Simulation summary

When Ga4SeTe5 [R-3m] is calculated with rVV10, the mean atomic volume is 27.2 Å³ per atom. We ran HISS on monoclinic beta-MoO3 and found that its mean atomic volume is 13.5 Å³ per atom. In the lab, MoO3 (Pnma) shows a volume of 12.68 Å³/atom (293 K, diffraction). When ScInS3 [P2_1/m] is calculated with PET-OMat-S+D3(BJ) (machine-learned potential), the mean atomic volume is 23.5 Å³ per atom. When GaTe [R-3m] (under uniaxial strain of -1.5% in the [11-20] direction) is calculated with r2SCAN+D3(BJ), the mean atomic volume is 30.2 Å³ per atom. In experiments on unstrained GaTe (C2/m), the volume is 29.94 Å³/atom (diffraction). We ran PBEsol on CuSnSb [P3m1] and found that its mean atomic volume is 22.1 Å³ per atom. When NaAl2S3I [Cm] is calculated with r²SCAN, the mean atomic volume is 26.6 Å³ per atom. We ran r²SCAN on Ni2Ga [I4/mcm] (8 GPa) and found that its mean atomic volume is 11.5 Å³ per atom. We ran LDA on As2Se3 [R-3m] ((0001) in-plane biaxial strain of +2.4%) and found that its mean atomic volume is 22.1 Å³ per atom. In the lab, unstrained As2Se3 (P21/c) shows a volume of 25.62 Å³/atom (diffraction). We ran PET-MAD-S 1.6+D3(BJ) (machine-learned potential) on AsSeCl [P3m1] (1 GPa) and found that its mean atomic volume is 23.0 Å³ per atom. We ran PBEsol on BeOsSn [I4mm] and found that its mean atomic volume is 14.2 Å³ per atom. When Cs4TlF5 [I4] is calculated with PET-MAD-S 1.6 (machine-learned potential), the mean atomic volume is 26.0 Å³ per atom. We ran r2SCAN+SOC on K2AuBrCl3 [Amm2] and found that its mean atomic volume is 30.6 Å³ per atom. We ran GAM on Y2CuAgSn [Pm] (remark: doubtful: it relaxed to a cell whose proportions differ from the given one's by over 8%) and found that its mean atomic volume is 23.3 Å³ per atom. When YAu5 [P-62m] is calculated with r²SCAN, the mean atomic volume is 19.1 Å³ per atom. We ran r²SCAN on NaK3ZrSe4 [P-43m] and found that its mean atomic volume is 51.0 Å³ per atom. When GaBNAs [P-6m2] is calculated with r2SCAN+rVV10, the mean atomic volume is 16.2 Å³ per atom.